DFT results

At the HSE06@PBE level, Hg2P3Cl (space group C2/c) (under uniaxial strain of +1.6% in the [100] direction) shows a calculated bandgap of 1.6 eV.

At the DFT (LDA) level, ordered Cd0.75Hg0.25Se (space group P-43m) shows a calculated bandgap of 0.0 eV.

At the DFT-PBE level, AlCu (space group P4/nmm) (using the NiCu cell parameters) shows a calculated bandgap of 0.0 eV. Experimentally, unstrained AlCu (C2/m) has a band gap of 0 eV (metallic, no gap).

At the optB86b-vdW level, AlB2N3 (space group Cm) shows a calculated bandgap of 2.1 eV.

According to DFT-PBEsol, tungstia (space group Pm-3m) (biaxially strained by -1% in the (001) plane) has a calculated bandgap of 0.5 eV. In the lab, unstrained WO3 (P21/c) shows a band gap of 2.6 eV (bulk).

According to HSE06@PBE, 4H-ZnSe (space group P63mc) has a calculated bandgap of 2.4 eV. Experiment gives ZnSe (zincblende, F-43m) a band gap of 2.7 eV (298 K).

At the PBE0 level, SnSi3 (space group P-4m2) shows a calculated bandgap of 1.5 eV.

At the AM05 level, InAlO3 (space group R-3c) (using the YAlO3 cell parameters) shows a calculated bandgap of 1.9 eV.

At the DFT (LDA) level, manganese(II) chromite (space group Fd-3m) shows a calculated bandgap of 0.6 eV. Experiment gives it a band gap of 2.5 eV (single crystal, 10 K, optical conductivity onset from reflectivity).

At the DFT-PBEsol level, ordered NiSi0.25Ge0.75 (space group Cm) (under uniaxial strain of -0.8% in the [100] direction) shows a calculated bandgap of 0.0 eV.

According to DFT-PBE, rhombohedral divanadium trioxide (under +4.5% shear between [11-20] and [1-100]) has a calculated bandgap of 0.0 eV. In experiments on unstrained V2O3 (monoclinic, antiferromagnetic insulator, C2/c), the band gap is 0.75 eV (single crystal, optical conductivity).

According to DFT (r2SCAN), strontium titanium trioxide (space group Pm-3m) (using the SrHfO3 cell parameters) has a calculated bandgap of 1.9 eV. As measured, unstrained SrTiO3 (Pm-3m) has a band gap of 3.22 eV.

According to DFT (r2SCAN), Mo5B6 (space group Cmmm) (biaxially strained by +3% in the (010) plane) has a calculated bandgap of 0.0 eV.

According to vdW-DF-cx, YPb3 (space group Pm-3m) (on the lattice of CaPb3) has a calculated bandgap of 0.0 eV. In experiments on unstrained YPb3 (L1_2, Pm-3m), the band gap is 0 eV (a metal, no gap).

At the vdW-DF-C09 level, MoCl (space group R-3m) shows a calculated bandgap of 0.0 eV.

At the DFT-PBEsol level, VIr2TaO8 (space group Cmm2) shows a calculated bandgap of 0.3 eV.